{"compound": "wurtzite InP", "space_group": "P63mc", "method": "DFT (PBE)", "density [g cm⁻³]": 4.589, "avg. NN distance r_NN [angstrom]": 2.576, "unit-cell parameter a [angstrom]": 4.203, "unit cell dimension c [angstrom]": 6.896, "min. NN distance for In [angstrom]": 2.576, "expt.": "InP (F-43m): density = 4.79 g/cm³ (300 K); InP (P63mc): a = 4.142, c = 6.801 Å (nanostructure, X-ray diffraction)"}